Calculated properties

mBJ run on In₂GaAlSb₄ (indium gallium aluminum antimonide) [P1, no. 1] finished: calculated electronic band gap = 0.54 eV
GW (G0W0@PBE) run on AlGaB₂N₄ [Amm2, no. 38], uniaxial strain ∥ [100]: +2% finished: calculated electronic band gap = 4.48 eV
WC run on GaN [P63/mmc] finished: calculated electronic band gap = 1.28 eV; vs experiment: GaN (wurtzite, P63mc): band gap = 3.4 eV (optical)
r2SCAN meta-GGA run on TaNb₂Te₆ (tantalum niobium telluride), 2D sheet finished: calculated electronic band gap = 0.00 eV